Computed values

compound, space group, case, theory, remark, result, experiment
vacancy-ordered double perovskite Cs2SnCl6, "Fm-3m, cubic", -, PBE, -, a 10.73 Å; theoretical density 3.206 g/cm^3; mean distance to the closest neighbouring atom 2.772 Å, a = 10.37 Å (K2PtCl6 type (J1_1))
La2ScNb, "Pmm2, orthorhombic", -, LDA, -, a 3.143 Å; b 5.379 Å; c 5.805 Å; theoretical density 7.034 g/cm^3; mean distance to the closest neighbouring atom 3.128 Å, -
MoSn4S10, "P-3m1, trigonal", -, rVV10, -, a 3.662 Å; c 29.13 Å; theoretical density 4.377 g/cm^3; mean distance to the closest neighbouring atom 2.585 Å, -
Au3Ag3Sn2, "Amm2, orthorhombic", -, PBE, -, a 5.089 Å; b 5.984 Å; c 10.28 Å; theoretical density 12.21 g/cm^3; mean distance to the closest neighbouring atom 2.927 Å; shortest Au–neighbor distance in the first coordination shell 2.908 Å, -
Zr2TiSiO8, "I-4m2, tetragonal", -, PBE, -, a 6.769 Å; c 6.225 Å; theoretical density 4.498 g/cm^3; mean distance to the closest neighbouring atom 1.797 Å; shortest O–neighbor distance in the first coordination shell 1.650 Å; longest O bond length in the first coordination shell 1.802 Å, -
AlSbP2Br2, "P2/m, monoclinic", pressure: 1 GPa, PBEsol, -, a 4.651 Å; b 3.856 Å; c 7.716 Å; theoretical density 4.498 g/cm^3; mean distance to the closest neighbouring atom 2.454 Å; shortest P–neighbor distance in the first coordination shell 2.116 Å, -
InAl5N6, P31m, -, PBE, -, a 5.540 Å; c 5.146 Å; theoretical density 4.052 g/cm^3; mean distance to the closest neighbouring atom 1.920 Å, -
CaPbTe2, P4/mmm, +2.4% biaxial strain in the (001) plane, PBE, -, a 4.704 Å; c 6.452 Å; theoretical density 5.844 g/cm^3; mean distance to the closest neighbouring atom 3.226 Å; shortest Pb–neighbor distance in the first coordination shell 3.226 Å; longest Pb bond length in the first coordination shell 3.326 Å, -
NaMnTaO4, P4122, -, PBE+U, -, a 6.481 Å; c 8.714 Å, -
Sr2ZrRuO6, "P4/mmm, tetragonal", -, PBEsol, not the ground state, a 4.014 Å; c 8.045 Å; theoretical density 5.937 g/cm^3; mean distance to the closest neighbouring atom 2.149 Å, -
ordered Ga0.5Al0.5P0.25As0.75, "P-4m2, tetragonal", -, PBEsol, -, a 3.979 Å; c 11.20 Å; theoretical density 4.205 g/cm^3; mean distance to the closest neighbouring atom 2.426 Å, -
Pt4Au3Ag2Sn3, "P-3m1, trigonal", pressure: 9 GPa, PBEsol, -, a 4.522 Å; c 11.18 Å; theoretical density 16.29 g/cm^3; mean distance to the closest neighbouring atom 2.725 Å; shortest Au–neighbor distance in the first coordination shell 2.722 Å; longest Au bond length in the first coordination shell 3.244 Å, -
VNbO4, "Cmmm, orthorhombic", "biaxial ε_∥ = -0.5%, (001) plane", PBEsol, -, a 6.538 Å; b 6.629 Å; c 2.975 Å; theoretical density 5.353 g/cm^3; mean distance to the closest neighbouring atom 1.975 Å; shortest Nb–neighbor distance in the first coordination shell 1.979 Å, -
Gd2In, "P6_3/mmc, hexagonal", -, PBEsol, -, a 5.357 Å; c 6.661 Å; theoretical density 8.613 g/cm^3; mean distance to the closest neighbouring atom 3.172 Å, "a = 5.413, c = 6.756 Å (diffraction)"
GeSiCSn, "P3m1, trigonal", -, PBEsol, -, a 3.311 Å; c 14.95 Å; theoretical density 5.416 g/cm^3; mean distance to the closest neighbouring atom 2.212 Å, -
AgScNb2O7, I-4m2, at 2.5 GPa, PBEsol, -, a 3.800 Å; c 20.46 Å; theoretical density 5.066 g/cm^3; mean distance to the closest neighbouring atom 1.990 Å, -